DFT results

rhombohedral Nb<sub>2</sub>TaMo<sub>4</sub> in R3m, No. 160 | PBEsol | D(E) averaged from about 0.2 eV below to about 0.2 eV above E<sub>F</sub> 0.514 states/eV per atom | polycrystalline shear modulus in the Voigt-Reuss-Hill approximation 94.94 GPa | VRH-averaged elastic modulus E 251.9 GPa | elastic tensor component C<sub>11</sub> 363.1 GPa | elastic tensor component C<sub>12</sub> 173.4 GPa | elastic tensor component C<sub>13</sub> 193.3 GPa
hexagonal Ta<sub>2</sub>InC in P6<sub>3</sub>/mmc, No. 194 | HLE17 | D(E) averaged from about 0.2 eV below to about 0.2 eV above E<sub>F</sub> 0.431 states/eV per atom
tetragonal LaFeCoP<sub>2</sub> in I-4m2, No. 119 | rMS-RPBEl | D(E) averaged from about 0.2 eV below to about 0.2 eV above E<sub>F</sub> 0.437 states/eV per atom
wolfram, under uniaxial strain of +1% in the [111] direction | r²SCAN | D(E) averaged from about 0.2 eV below to about 0.2 eV above E<sub>F</sub> 0.400 states/eV per atom | ⟨v<sub>F</sub>⟩ 8.557 10⁵ m/s | direction-averaged ω<sub>p</sub> 7.486 eV | basal-plane Drude plasma energy ħω_p 7.506 eV | intraband plasma frequency ω<sub>p</sub> (E ∥ c) 7.447 eV | bulk resistivity × MFP, directional mean 8.957 10⁻¹⁶ Ω m² [observed: W (Im-3m): product of resistivity and mean free path = 10.1 10⁻¹⁶ Ω m² (film, by Fuchs' model, Fuchs-Sondheimer fit of resistivity against thickness); unstrained W (Im-3m): plasma energy = 6.2 eV (295 K, Drude fit), plasma energy = 6.41 eV (Drude fit by eye to infrared optical constants), plasma energy = 7 eV (infrared surface-wave interferometry)]
CaScTeSe in R3m | r²SCAN | D(E) averaged from about 0.2 eV below to about 0.2 eV above E<sub>F</sub> 0.535 states/eV per atom | ⟨v<sub>F</sub>⟩ 4.134 10⁵ m/s | direction-averaged ω<sub>p</sub> 3.465 eV | basal-plane Drude plasma energy ħω_p 3.803 eV | intraband plasma frequency ω<sub>p</sub> (E ∥ c) 2.665 eV | bulk resistivity × MFP, directional mean 19.70 10⁻¹⁶ Ω m²
trigonal Ta<sub>2</sub>CO in P-3m1, No. 164 | PBEsol | D(E) averaged from about 0.2 eV below to about 0.2 eV above E<sub>F</sub> 0.364 states/eV per atom | polycrystalline shear modulus in the Voigt-Reuss-Hill approximation 155.6 GPa | VRH-averaged elastic modulus E 394.9 GPa | elastic tensor component C<sub>11</sub> 483.7 GPa | elastic tensor component C<sub>12</sub> 212.1 GPa | elastic tensor component C<sub>13</sub> 149.0 GPa
tetragonal MgPtPd<sub>2</sub> in P4/mmm, No. 123, biaxially strained by +2% in the (001) plane, cell otherwise fixed | optPBE-vdW | D(E) averaged from about 0.2 eV below to about 0.2 eV above E<sub>F</sub> 1.021 states/eV per atom | ⟨v<sub>F</sub>⟩ 3.498 10⁵ m/s | strain energy per atom 10.62 meV per atom | half-trace of the in-plane stress tensor (compression negative) 5.232 GPa
Rh2Ni3 in Immm, -0.5% biaxial strain in the (100) plane | optB88-vdW | D(E) averaged from about 0.2 eV below to about 0.2 eV above E<sub>F</sub> 1.979 states/eV per atom | electron spin polarization in an energy window around E<sub>F</sub> -4.56 % | largest atomic spin magnetic moment 0.443 μB
tetragonal LaZnSn<sub>2</sub>Si in I4mm, No. 107, with the lattice vectors of LaZnAl<sub>2</sub>Si | PBEsol | D(E) averaged from about 0.2 eV below to about 0.2 eV above E<sub>F</sub> 0.440 states/eV per atom | direction-averaged ω<sub>p</sub> 5.085 eV | basal-plane Drude plasma energy ħω_p 5.287 eV | intraband plasma frequency ω<sub>p</sub> (E ∥ c) 4.654 eV | bulk resistivity × MFP, directional mean 13.69 10⁻¹⁶ Ω m² | product of resistivity and electron mean free path in the ab plane 12.58 10⁻¹⁶ Ω m²
orthorhombic Ru<sub>3</sub>Al<sub>5</sub> in Amm2, No. 38 | AM05 | D(E) averaged from about 0.2 eV below to about 0.2 eV above E<sub>F</sub> 0.692 states/eV per atom
MoSi in P213 | LDA | D(E) averaged from about 0.2 eV below to about 0.2 eV above E<sub>F</sub> 0.662 states/eV per atom
orthorhombic YScPdPt in Amm2, No. 38, with the lattice vectors of YScPdCu | rMS-RPBEl | D(E) averaged from about 0.2 eV below to about 0.2 eV above E<sub>F</sub> 0.689 states/eV per atom | ⟨v<sub>F</sub>⟩ 4.267 10⁵ m/s